First-principles data

We ran PBE on a 2D form of Hg6O7Si2 (uniaxially strained by -1.2% along a shortest lattice vector) and found that its electron affinity is 3.6 eV.
We ran r2SCAN on FeGeSn (No. 46) (spin-unpolarized) (remark: doubtful) and found that its electronic density of states near the Fermi level (within about 0.4 eV) is 0.928 states/eV per atom.
When Al5InSb6 (No. 157) ((0001) plane strained biaxially by -2%) is calculated with GLLB-SC, the calculated VBM–CBM gap is 1.4 eV.
We ran r2SCANh on ordered Ba0.5Sr0.5TiO3 (No. 44) and found that its calculated lowest direct band-gap energy E_dir is 3.245 eV. In experiments on Ba0.5Sr0.5TiO3 (alloy, Pm-3m), the smallest direct gap is 3.96 eV (film, optical transmittance).
When BP (No. 194) is calculated with LDA, the lowest optical phonon frequency at Γ (imaginary shown as negative) is 43.15 1/cm.
We ran HSE06@PBE on ordered Mg0.5Cd0.5SnO3 (No. 146) (+3.6% shear deformation between [11-20] and [0001]) and found that its calculated VBM–CBM gap is 3.1 eV.
When ordered In0.25Ga0.75Se (No. 156) ((0001) plane strained biaxially by -1.5%) is calculated with LDA, the m_e* is 0.09 mₑ.
We ran PBEsol on C2HfNb (No. 123) and found that its lowest optical phonon frequency at Γ (imaginary shown as negative) is 192.5 1/cm.
When FeLiO4P (No. 62) ((001) plane strained biaxially by -1%) is calculated with PET-OMat-S (machine-learned potential) (remark: not the ground state), the V/N is 11 A^3/atom. Experiment gives unstrained FeLiO4P (Pnma) a volume of 10.40 Å³/atom (293 K, diffraction).
When Ba3O9Pb2Zr (No. 164) is calculated with PBE, the m_h* (harmonic average over directions) is 1.156 mₑ.
We ran PBE on ordered Sr0.5Ca0.5F2 (No. 166) and found that its E_f is -4.1 eV atom⁻¹.
When Mg5Zn2O7 (Immm) is calculated with PBEsol, the m_e* is 0.31 mₑ.
We ran PET-MAD-S 1.6 (machine-learned potential) on HfN5Nb2Ti2 (No. 166) (-2.4% axial strain in the [11-20] direction) and found that its ΔE vs. the undeformed cell is 4.994 meV per atom and its uniaxial stress σ (positive in tension) is -6.332 GPa.
We ran PBE on a sheet of BiCl3 (+0.8% uniaxial strain in its plane, at right angles to a shortest lattice vector) and found that its m_e* is 0.81 mₑ.
We ran LAK on GaB3N2As2 (Pmm2) (at 4 GPa) and found that its calculated lowest direct band-gap energy E_dir is 0.949 eV.
When Zn10SSe8Te (Cm) (-1% biaxial strain in the (001) plane) is calculated with PBE+D3(BJ), the m_e* is 0.11 mₑ.
When Cu3Ge2Pd3 (No. 166) (P = 4 GPa) is calculated with r2SCAN, the electronic density of states near the Fermi level (within about 0.2 eV) is 0.350 states/eV per atom.
When O8Sn3Zn2 (No. 12) (P = 1.5 GPa) is calculated with PBE+D3(BJ), the V/N is 13 A^3/atom.
We ran PBEsol on AlMn3 (No. 139) and found that its E_f is -0.1 eV atom⁻¹.
When ScAgSTe (Pmm2) is calculated with LDA (remark: doubtful: the gap is so narrow that the bands may be crossed or inverted), the calculated VBM–CBM gap is 0.0 eV.
When ordered AlAs0.5Sb0.5 (No. 115) is calculated with PBE, the V/N is 27 A^3/atom.
When Al3N8V3 (No. 174) (+1.6% strain along [1-100], no Poisson relaxation) is calculated with MACE-MPA-0 (machine-learned potential), the ΔE vs. the undeformed cell is 1.886 meV per atom and the uniaxial stress σ (positive in tension) is 2.975 GPa.
When SrCaVO4 (I4mm) is calculated with PBE+U, the total magnetic moment per atom is 0.1 Bohr magnetons per atom.
We ran GW (G0W0@PBE) on anatase O2Ti and found that its calculated VBM–CBM gap is 3.6 eV. In experiments on it, the band gap is 3.3 eV (anatase).
When Mn2CoNi (Pmmm) (+1.2% biaxial strain in the (010) plane) is calculated with PBE, the highest spin magnetic moment among all atomic sites is 2.648 μ_B, the ΔE vs. the undeformed cell is 1.158 meV per atom and the mean in-plane normal stress in the tension-positive convention is 2.260 GPa.
When CGeSi2 (No. 156) is calculated with LDA, the electronic density of states near the Fermi level (within about 0.2 eV) is 0.249 states/eV per atom.
We ran PBE on 2H-WSe2 (P63/mmc) (+1.5% shear strain between [1-100] and [0001]) and found that its calculated lowest direct band-gap energy E_dir is 1.555 eV. When unstrained WSe2 (2H, P63/mmc) is measured, the smallest direct gap is 1.71 eV (77 K, A exciton transition energy, exciton binding not added).
When ordered Mg0.2Zn0.8O (No. 8) is calculated with PBEsol, the V/N is 12 A^3/atom.
When FeS (No. 119) is calculated with PET-OMat-S (machine-learned potential), the V/N is 16 A^3/atom. In experiments on FeS (P-62c), the volume is 15.09 Å³/atom (diffraction).
We ran PBEsol on Fe3PtNi8 (Pmmm) (-1.5% biaxial strain in the (001) plane) and found that its unit-cell edge length a is 3.489 angstrom, its lattice constant b is 3.492 angstrom, its c-axis length is 10.74 angstrom, its ρ is 10.56 g/cc, its avg. NN distance r_NN is 2.463 angstrom and its minimum distance from Pt to its nearest neighbors is 2.468 angstrom.
When InLa2O6Sc (No. 14) is calculated with PBEsol (remark: doubtful), the m_e* is 0.88 mₑ.
We ran PET-MAD-S 1.6 (machine-learned potential) on HfZrNbN3 (I4mm) (+2% biaxial strain in the (001) plane) and found that its ΔE vs. the undeformed cell is 15.62 meV per atom and its mean in-plane normal stress in the tension-positive convention is 10.24 GPa.